Computed values

Cu3NiSe2S2 (Cmm2) by r²SCAN => density 5.040 g/cm^3, average distance from each atom to its closest neighbor 2.256 Å, length of lattice vector a 7.434 Å, b lattice parameter 7.783 Å, c-axis length 5.369 Å, average nearest-neighbor distance at the 10-coordinate Ni site 2.527 Å
Rb$_{3}$TaTe$_{4}$ (I-43m, No. 217) by HSE => density 4.441 g/cm^3, average distance from each atom to its closest neighbor 3.000 Å, length of lattice vector a 8.916 Å, average distance from the Te site to its first coordination shell 2.615 Å
UNi$_{2}$ (Cmcm, No. 63) by GGA-PBEsol => density 13.42 g/cm^3, average distance from each atom to its closest neighbor 2.539 Å, length of lattice vector a 3.670 Å, b lattice parameter 9.332 Å, c-axis length 5.135 Å, average distance from the Ni site to its first coordination shell 2.607 Å; vs experimental value: UNi2 (C14, P63/mmc): density = 13.46 g/cm³
UIrGa$_{5}$ (P4/mmm, No. 123) by GGA-PBEsol => density 10.52 g/cm^3, average distance from each atom to its closest neighbor 2.647 Å, length of lattice vector a 4.292 Å, c-axis length 6.675 Å, average nearest-neighbor distance at the 8-coordinate Ir site 2.536 Å; vs experimental value: a = 4.317, c = 6.745 Å
vacancy-ordered double perovskite Cs$_{2}$TeBr$_{6}$, [001] axis strained uniaxially by +1.5% by HSE => density 4.088 g/cm^3, average distance from each atom to its closest neighbor 2.981 Å, min. Br–1NN distance 2.703 Å, maximum first-shell bond length around bromine 2.707 Å
LiMgLa$_{2}$Ru$_{2}$Si$_{4}$ (C222, No. 21) by r²SCAN => density 5.619 g/cm^3, average distance from each atom to its closest neighbor 2.604 Å, length of lattice vector a 5.948 Å, b lattice parameter 10.42 Å, c-axis length 5.946 Å, average nearest-neighbor distance at the 4-coordinate Ru site 2.488 Å
ZrPdCuIn (P42/mmc) by r²SCAN => density 9.077 g/cm^3, average distance from each atom to its closest neighbor 2.816 Å
Ti$_{2}$FeNi$_{9}$ (P4/mmm, No. 123) by r²SCAN => density 8.385 g/cm^3, average distance from each atom to its closest neighbor 2.497 Å, length of lattice vector a 3.556 Å, c-axis length 10.65 Å, average nearest-neighbor distance at the 12-coordinate Ti site 2.524 Å
ScSbTe$_{3}$ (Cmc2$_{1}$, No. 36) by r2SCAN+D3(BJ) => density 5.643 g/cm^3, average distance from each atom to its closest neighbor 2.917 Å, length of lattice vector a 4.168 Å, b lattice parameter 21.17 Å, c-axis length 7.329 Å, average nearest-neighbor distance at the 4-coordinate Sb site 2.979 Å
InAl2GaP3Sb (Imm2) by HSE => density 3.967 g/cm^3, average distance from each atom to its closest neighbor 2.429 Å, length of lattice vector a 8.109 Å, b lattice parameter 8.139 Å, c-axis length 11.50 Å
KPdAu$_{3}$C$_{6}$N$_{6}$ (P312, No. 149) by r²SCAN => density 4.728 g/cm^3, average distance from each atom to its closest neighbor 1.469 Å, length of lattice vector a 6.706 Å, average nearest-neighbor distance at the 6-coordinate Pd site 2.187 Å
Ta$_{2}$Nb$_{3}$Pt (Cmmm, No. 65) by r²SCAN => density 13.27 g/cm^3, average distance from each atom to its closest neighbor 2.795 Å, length of lattice vector a 4.627 Å, b lattice parameter 13.51 Å, c-axis length 3.346 Å, average nearest-neighbor distance at the 14-coordinate Pt site 3.012 Å
AgAuNiBi (P3m1, No. 156) by GGA-PBEsol => density 12.73 g/cm^3, average distance from each atom to its closest neighbor 2.665 Å, length of lattice vector a 3.213 Å, c-axis length 8.354 Å, average nearest-neighbor distance at the 3-coordinate Bi site 2.631 Å
Ge$_{5}$SSe$_{5}$Te$_{4}$ (P3m1, No. 156) by r2SCAN+D3(BJ) => density 5.873 g/cm^3, average distance from each atom to its closest neighbor 2.629 Å, length of lattice vector a 3.651 Å, c-axis length 31.84 Å, average nearest-neighbor distance at the 6-coordinate Ge site 2.648 Å
Sc3SbIn2F14 (Imm2) by r²SCAN => density 4.113 g/cm^3, average distance from each atom to its closest neighbor 2.158 Å, length of lattice vector a 6.686 Å, b lattice parameter 8.307 Å, c-axis length 10.94 Å, average nearest-neighbor distance at the 7-coordinate Sb site 2.228 Å
In$_{8}$N$_{3}$As$_{4}$P (P3m1, No. 156) by r²SCAN => density 5.839 g/cm^3, average distance from each atom to its closest neighbor 2.371 Å, length of lattice vector a 3.996 Å, c-axis length 26.55 Å, average nearest-neighbor distance at the 4-coordinate P site 2.511 Å
SrCdW$_{2}$O$_{8}$ (I-4, No. 82) by HSE => density 6.995 g/cm^3, average distance from each atom to its closest neighbor 1.906 Å, length of lattice vector a 5.347 Å, c-axis length 11.55 Å, average nearest-neighbor distance at the 8-coordinate Cd site 2.488 Å
AuPdCo$_{6}$In$_{4}$ (P3m1, No. 156) by r²SCAN => density 10.16 g/cm^3, average distance from each atom to its closest neighbor 2.611 Å, length of lattice vector a 4.394 Å, c-axis length 10.90 Å, average nearest-neighbor distance at the 14-coordinate Pd site 2.910 Å
Al4AsSb3 (I-42m) by r²SCAN => density 4.101 g/cm^3, average distance from each atom to its closest neighbor 2.558 Å, length of lattice vector a 6.057 Å, c-axis length 12.10 Å, average nearest-neighbor distance at the 4-coordinate Al site 2.624 Å
CsRbMg$_{2}$SbP (P-3m1, No. 164) by GGA-PBEsol => density 3.371 g/cm^3, average distance from each atom to its closest neighbor 3.053 Å, length of lattice vector a 4.621 Å, c-axis length 22.36 Å, average nearest-neighbor distance at the 3-coordinate Mg site 2.668 Å
Eu$_{4}$Sn$_{3}$S$_{2}$Te$_{5}$ (Cm, No. 8) by GGA-PBEsol => density 6.614 g/cm^3, average distance from each atom to its closest neighbor 3.003 Å, length of lattice vector a 19.16 Å, b lattice parameter 4.353 Å, c-axis length 10.81 Å, ∠(a, c) of the conventional cell 111.9 degrees
LuLiO2 (P63/mmc) by GGA-PBEsol => density 6.292 g/cm^3, average distance from each atom to its closest neighbor 1.889 Å, length of lattice vector a 3.369 Å, c-axis length 11.48 Å, average nearest-neighbor distance at the 2-coordinate Li site 1.774 Å
Hf$_{2}$TaWNi$_{2}$Si$_{6}$ (Cm, No. 8) by r²SCAN => density 9.333 g/cm^3, average distance from each atom to its closest neighbor 2.495 Å, length of lattice vector a 7.356 Å, b lattice parameter 7.283 Å, c-axis length 6.942 Å, ∠(a, c) of the conventional cell 105.4 degrees
AgLiAl$_{2}$Te$_{4}$ (I-4, No. 82) by GGA-PBEsol => density 4.757 g/cm^3, average distance from each atom to its closest neighbor 2.655 Å, length of lattice vector a 6.299 Å, c-axis length 11.95 Å, average nearest-neighbor distance at the 4-coordinate Li site 2.718 Å